Simulation summary

LaMnRuP2 [C2, No. 5] was studied in DFT (PBEsol), where its volume equals 16.2 Å³ per atom.
Within PET-OMAD-S (machine-learned potential), NaScAs2O7 [C2, No. 5] (-1% biaxial strain in the (001) plane) is found to have a volume of 13.2 Å³ per atom.
Within rev-vdW-DF2, CuTiS3 [P21/m] is found to have a volume of 18.6 Å³ per atom.
CaZrO3 [P4/mbm] was studied in MACE-MPA-0 (machine-learned potential), where its volume equals 13.7 Å³ per atom. As measured, CaZrO3 (Pm-3m) has a volume of 12.99 Å³/atom (diffraction).
Within DFT (PBEsol), Ti2Nb2FeAl7 [Imm2, No. 44] is found to have a volume of 15.1 Å³ per atom.
PdAl2 [Fm-3m] was studied in MEAM (force field), where its volume equals 15.7 Å³ per atom.
Zr3Fe2Cu [P4/mmm] was studied in SevenNet-l3i5 (machine-learned potential), where its volume equals 16.8 Å³ per atom.
Within r2SCAN meta-GGA, Hf5Ga3 [P63/mcm] (+0.8% biaxial strain in the (0001) plane) is found to have a volume of 19.6 Å³ per atom. As measured, unstrained Hf5Ga3 (P63/mcm) has a volume of 19.48 Å³/atom (diffraction).
La3YLu2O9 [P3m1, No. 156] (-3% biaxial strain in the (10-10) plane) was studied in r2SCAN meta-GGA, where its volume equals 14.5 Å³ per atom.
Within DFT-LDA, hexagonal CdS is found to have a volume of 23.7 Å³ per atom. Experiment gives it a volume of 25.12 Å³/atom (diffraction).
Ru2Co3Si10 [R-3m] (at 2.5 GPa) was studied in MACE-MPA-0 (machine-learned potential), where its volume equals 13.6 Å³ per atom.
Within r2SCAN+rVV10, SrCaPt2Al6 [Amm2, No. 38] is found to have a volume of 20.0 Å³ per atom.